DFT results

Nb2B [R3m] / r2SCAN / enthalpy of formation -0.29 eV atom⁻¹
KNa₂BN₂ [#139] / MS1 / enthalpy of formation -0.55 eV atom⁻¹
MgTaAu₂ [#139] / PBEsol / calculated band gap 0.00 eV
CsCaP [#129], at a pressure of 2 GPa / PBEsol / calculated band gap 1.43 eV
Ba₄Y₃LuO₁₀ [#8] / PBEsol / orientationally averaged electronic relative permittivity ε_r,∞ 4.080 / zero-frequency electronic refractive index (directional average) 2.020
Ta₄FeCo [#97] / r2SCAN (remark: without LO-TO splitting) / highest-frequency Γ mode without LO–TO splitting 304 cm^-1
TiTa4Mo [C2/m], +0.75% uniaxial strain along [100] / r2SCAN+D3(BJ)-ATM+SOC / DOS near E_F (about ±0.2 eV) 1.219 states/eV per atom / total energy per atom referenced to zero strain 0.545 meV/atom / uniaxial stress (+ tensile, − compressive) 1.320 GPa
ordered Hg₀.₅Zn₀.₅S₀.₅Te₀.₅ [#24], uniaxial strain ε = +1.5% along [001] / LDA / volume 25.7 Å3/atom
Hg₂ZnSeTe₂ [#8] / Stillinger-Weber (force field) / lowest Γ-point phonon frequency excluding acoustic modes (imaginary reported as negative) 50.25 cm^-1
LaNbO₄ [#88], uniaxial strain ε = +3% along [001] / evGW0@PBEsol / calculated band gap 6.68 eV; vs expt.: unstrained LaNbO4 (monoclinic fergusonite, C2/c): band gap 4.35 eV (powder, UV-vis diffuse reflectance)
rocksalt SnSe, uniaxial strain ε = -3% along [111] / HSE06 / calculated band gap 0.00 eV; vs expt.: unstrained SnSe (orthorhombic distorted rocksalt): band gap 0.9 eV
Hf₂TiTe₃H₆ [#8] / r2SCAN / volume 13.4 Å3/atom
HfTi₂GeO₈ [#12] / PET-OMAD-S (machine-learned potential) / volume 10.6 Å3/atom
IrCu₂ [#189] / PBEsol / enthalpy of formation 0.26 eV atom⁻¹
Ta [Im-3m], -0.5% biaxial strain in the (111) plane / HSE06 / calculated band gap 0.00 eV; vs expt.: unstrained Ta (Im-3m): band gap 0 eV (a metal, no gap)
ordered Sn₀.₁₂₅Ge₀.₁₂₅Si₀.₇₅ [#25], +3% shear deformation between [010] and [001] / GFN1-xTB (tight binding) / lowest Γ-point phonon frequency excluding acoustic modes (imaginary reported as negative) 49.22 cm^-1